Computed values

We ran DFT (PBEsol) on MoSi<sub>2</sub>Ta<sub>2</sub>Zr (Fmm2, no. 42) and found that its K<sub>0</sub> is 205 GPa.
We ran PET-OMAD-S (machine-learned potential) on AlBN2 (Pmn21) and found that its K<sub>0</sub> is 255 GPa.
When RbTe<sub>2</sub>Y (P-3m1, no. 164) is calculated with DFT (PBEsol), the K<sub>0</sub> is 30 GPa.
We ran DFT (PBEsol) on AlCu<sub>2</sub>Hf (P6<sub>3</sub>/mmc, no. 194) and found that its K<sub>0</sub> is 147 GPa.
When MgAu2SiSe4 (Pmn21) is calculated with HSE06 hybrid DFT, the K<sub>0</sub> is 13 GPa.
Measurements on HfO2 (P21/c) find a bulk modulus of 195 GPa (X-ray diffraction under pressure). When m-HfO<sub>2</sub> (external pressure of 2 GPa) is calculated with r2SCAN meta-GGA, the K<sub>0</sub> is 206 GPa.
We ran MACE-MPA-0 (machine-learned potential) on Cu<sub>3</sub>Mg<sub>2</sub>S<sub>4</sub>Te (R3m, no. 160) and found that its K<sub>0</sub> is 50 GPa.
When NbNi (P2<sub>1</sub>/m, no. 11) is calculated with r2SCAN meta-GGA, the K<sub>0</sub> is 203 GPa.
We ran DFT (PBEsol) on AlNaTe<sub>4</sub>Zn<sub>2</sub> (I-42m, no. 121) and found that its K<sub>0</sub> is 39 GPa.
We ran HSE06+D3(BJ) on ordered WSe<sub>0.75</sub>S<sub>0.25</sub>Te (Cm, no. 8) and found that its K<sub>0</sub> is 63 GPa.
When ordered Cs<sub>0.5</sub>Rb<sub>0.5</sub>LiHgSe<sub>2</sub> (Cmm2, no. 35) is calculated with PET-MAD-S 1.6 (machine-learned potential), the K<sub>0</sub> is 18 GPa.
When CuIrMo<sub>6</sub> (Pm-3, no. 200) is calculated with MACE-MPA-0 (machine-learned potential), the K<sub>0</sub> is 281 GPa.
We ran DFT (PBEsol) on Na<sub>2</sub>SbTe<sub>4</sub>Y (P2/m, no. 10) and found that its K<sub>0</sub> is 31 GPa.
We ran DFT (PBEsol) on ordered Hf<sub>0.5</sub>Zr<sub>1.5</sub>Zn (P4mm, no. 99) and found that its K<sub>0</sub> is 108 GPa.
When ordered Sn<sub>0.5</sub>Si<sub>0.25</sub>Ge<sub>0.25</sub>O<sub>2</sub> (I-4m2, no. 119) is calculated with DFT (PBEsol), the K<sub>0</sub> is 197 GPa.
We ran GFN1-xTB (tight binding) on Ti3NbC2N2 (Cmmm) and found that its K<sub>0</sub> is 255 GPa.